compound & symmetry & system & method & remark & result & experiment \\
\hline
CoRuAl & F-43m & - & PBEsol & - & volume 15.1 Å³/atom & - \\
silver diphosphide & P2₁/c & -1% biaxial strain in the (001) plane & HSE06@PBE & doubtful: the k-points may have missed a band edge, or a crossing of bands & computed band gap 1.40 eV & - \\
cadmium(II) chloride & R-3m & +2% biaxial strain in the (0001) plane & HSE06@PBE & - & computed smallest direct gap 4.714 eV & unstrained CdCl2 (R-3m): band gap = 6.4 eV (single crystal, near-normal-incidence reflectance) \\
aluminum oxide chloride & Pmmn & -1% uniaxial strain along [100] & PBE+D3(BJ) & - & lowest optical phonon at the zone centre (negative if imaginary) 121.8 cm⁻¹ & - \\